formula	symmetry	method	volume [Å³ per atom]	experiment
VTe₄	P4/mcc	r²SCAN+rVV10	30	-
CsBa3Cu3P3	R3m	r²SCAN+rVV10	28	-
Mn₈Sb₁₆O₃₃	P1	r²SCAN+U	16	-
KYMgSeS₂	R3m	r2SCAN	26	-
Zr₄C₃Bi₂	P3̄m1	r²SCAN+rVV10	18	-
ZrCuGa	F-43m	r2SCAN	18	-
silicon disulfide	P2₁/c	r²SCAN+D4	24	SiS2 (I-42d): volume 21.34 Å³/atom (diffraction)
Ga2CrTe4	P-3m1	r²SCAN+rVV10	29	-